Co$_4$NiPtGa$_6$ (I4/mmm, #139) (external pressure of 5 GPa) was studied in PET-OMat-S (machine-learned potential), where its lowest optical phonon at the zone centre (negative if imaginary) equals 55.06 cm⁻¹.

Within LDA, MnP-type PdSi (-3% equibiaxial strain in (001)) is found to have a volume of 14.0 Å³ per atom. In experiments on unstrained PdSi (Pnma), the volume is 14.51 Å³/atom (diffraction).

Within r2SCAN, NiAs-type BaO (P63/mmc) is found to have a mean lattice thermal conductivity at 300 K of 4.714 W/(m K), a lattice thermal conductivity across the c axis at 300 K of 4.438 W/(m K) and a mean lattice thermal conductivity at 300 K with a single isotope of each element of 4.726 W/(m K). Experiment gives BaO (Fm-3m) a thermal conductivity of 3 W/(m K) (ceramic, 298 K) and a thermal conductivity of 2.3 W/(m K) (300 K).

H4NF (P-43m) (+3% shear strain between [110] and [001]) was studied in SevenNet-0 (machine-learned potential), where its energy relative to the unstrained cell equals -0.006 meV/atom and its shear stress equals 0.005 GPa.

MoN$_2$F$_4$ (P$\bar{1}$, #2) (external pressure of 2 GPa) was studied in rVV10, where its largest spin moment on one atom equals 1.198 μB.

Ti2Sn (I4/mmm) (+2.4% shear strain between [001] and [100]) was studied in PET-OMAD-S (machine-learned potential) (remark: without LO-TO splitting), where its highest zone-center phonon frequency equals 268 cm⁻¹.

Ga2Te3 (I41md) was studied in r2SCAN, where its mean electronic relative permittivity equals 7.013 and its long-wavelength refractive index (mean over directions) equals 2.648.

Within CAM-B3LYP, AgBiF$_4$ (I4$_1$/amd, #141) (+2.4% equibiaxial strain in (001)) (remark: without LO-TO splitting) is found to have a highest zone-center phonon frequency of 421 cm⁻¹.

InZnAs$_2$ (P2/m, #10) was studied in r2SCAN+SOC, where its density of states within about 0.2 eV of the Fermi level equals 0.376 states/eV per atom and its mean Fermi velocity equals 8.018 10⁵ m/s.

AlBN2 (P-4m2) (-0.75% biaxial strain in the (110) plane) was studied in TM, where its volume equals 8.0 Å³ per atom.

Mg$_2$ZnO$_3$ (Immm, #71) (external pressure of 4 GPa) was studied in PBEsol (remark: without LO-TO splitting), where its highest zone-center phonon frequency equals 504 cm⁻¹.

Within PET-OMAD-S (machine-learned potential), Mg2Cd3Se5 (R-3m) (+1.8% shear strain between [1-100] and [11-20]) is found to have a lowest optical phonon at the zone centre (negative if imaginary) of 41.23 cm⁻¹.

Cu2CdTiS2Se2 (Fmm2) (on the lattice of Cu2ZnTiS2Se2) was studied in r2SCAN, where its lowest optical phonon at the zone centre (negative if imaginary) equals 41.70 cm⁻¹.

Within HSE03, AlRu2B2 (P4/mbm) is found to have a density of states within about 0.2 eV of the Fermi level of 0.279 states/eV per atom.

AgGaSn$_2$ (P4/mmm, #123) was studied in HISS, where its density of states within about 0.2 eV of the Fermi level equals 0.315 states/eV per atom and its mean Fermi velocity equals 11.26 10⁵ m/s.

Ca$_3$Si$_5$ (P$\bar{6}$2m, #189) was studied in HSE06, where its elastic constant C33 equals 99.11 GPa, its elastic constant C44 equals 38.01 GPa, its Poisson's ratio (Hill average) equals 0.189, its longitudinal speed of sound in a polycrystal equals 6.655 km/s, its transverse speed of sound in a polycrystal equals 4.120 km/s and its elastic Debye temperature equals 480.6 K.

Pd4CuSi3 (P4/mmm) was studied in PET-MAD-S 1.6 (machine-learned potential), where its lowest optical phonon at the zone centre (negative if imaginary) equals 23.90 cm⁻¹.

Within HSE06+D3(BJ), 1T-VS$_2$ is found to have a lowest optical phonon at the zone centre (negative if imaginary) of 206.6 cm⁻¹.

Cu2InGaO4 (C2/m) was studied in r2SCAN, where its elastic Debye temperature equals 409.4 K.

Within HSE06, LiIBr2 (P63/mmc) is found to have a volume of 31.8 Å³ per atom.

MgCdTe$_2$ (Amm2, #38) was studied in HSE06, where its lattice constant a equals 4.659 Å, its lattice constant b equals 9.326 Å, its lattice constant c equals 13.01 Å, its density equals 4.604 g/cm³, its mean distance to the nearest neighbour equals 2.816 Å and its mean distance from Cd to its 6 nearest neighbours equals 3.020 Å.

α-Ga$_2$O$_3$ (-3.6% equibiaxial strain in (10$\bar{1}$0)) was studied in PBEsol, where its volume equals 9.3 Å³ per atom. Measurements on unstrained Ga2O3 (C2/m) find a volume of 10.44 Å³/atom (273 K, diffraction).

rhombohedral YMn2Cu (R3m) was studied in PBEsol (remark: doubtful: the run may have ended in a false, metastable or unconverged electronic or spin state; without LO-TO splitting), where its highest zone-center phonon frequency equals 334 cm⁻¹.

Within r2SCAN, TiAg (Pmma, #51) ((010)-plane biaxial strain: +2.4%, cell clamped out of plane) is found to have a mean distance to the nearest neighbour of 2.905 Å, a shortest distance from Ag to its first shell of neighbours of 2.905 Å and a longest distance from Ag to its first shell of neighbours of 2.976 Å.